Q: What does PBE give for P on the N site (PN) in trigonal molybdenum mononitride (P3m1) (1 out of 18)?
A: The lattice constant a is 2.903 Å, the lattice constant c is 2.869 Å, the mean distance from the doped site to its 6 nearest neighbours is 2.335 Å and the change in volume per atom is 2.710 %.

Q: What does PBE give for Na3AgLi4S4 (P-43m)?
A: The bulk modulus is 38 GPa.

Task: estimate the PBEsol result for the (001) surface of clinopyroxene MgGeO3 (C2/c) (7.6 Å film) (remark: doubtful: the cells may differ in a second way, such as a distortion that only some of them made, so their differences needn't come from the stated change).
Answer: computed band gap 1.78 eV
As measured, bulk MgGeO3 (Pbca) has an optical gap of 5.68 eV (polycrystal, 295 K, diffuse reflectance).

Q: What does PBEsol give for the trigonal C1 Ge1 Si2(11-20) surface (P3m1) (3.4 Å thick)?
A: The surface energy is 0.49 J/m².

Q: What does PBEsol give for the trigonal H6 Mg1 Sr2(10-10) surface (P-3m1) (4.7 Å thick)?
A: The distance between the film's outermost nuclei is 3.388 Å and the shortest distance between two atoms is 1.955 Å.

Q: What does PBE+U give for the monoclinic ordered Zr0.5Ti0.5O2(010) surface (P21/m) (7.7 Å thick)?
A: The electron affinity is 3.23 eV.

Task: estimate the LDA result for orthorhombic Ag5 Mg3 (C222).
Answer: density of states within about 0.4 eV of the Fermi level 0.279 states/eV per atom

Task: estimate the PET-OMat-S (machine-learned potential) result for N on the C site (NC) (next to 3 Mo and 3 Ti) in trigonal Al2 C2 Mo3 Ti1 (P3m1) (1 out of 8).
Answer: substitution energy -0.99 eV

Task: estimate the PBE result for Cs4Ag2SbBi (Amm2).
Answer: computed band gap 0.93 eV

Task: estimate the MACE-MPA-0 (machine-learned potential) result for a neutral O interstitial defect (O(i)) in osbornite (titanium nitride) (32-atom simulation cell, N-rich chemical potentials).
Answer: defect formation energy 1.68 eV

Task: estimate the r²SCAN result for neutral antisite Si on the Ti sublattice (SiTi) (site 2 of 3) in orthorhombic Si4 Ta1 Ti3 (Pmmm) (pure-element reservoirs, 32-atom supercell).
Answer: defect formation energy 1.66 eV

Task: estimate the r²SCAN result for the (111) surface of IrAl3 (Pm-3m) (11.1 Å film) (remark: doubtful: it includes the strain energy of another functional's geometry).
Answer: surface energy 1.02 J/m²